First-principles data

formula, space group, theory, calculated E_gap [eV], experimental value
Cd₅Te₄Se, P3m1, G0W0 with spin-orbit coupling, 1.1, "Cd5Te4Se (alloy, F-43m): band gap = 1.43 eV (photoluminescence)"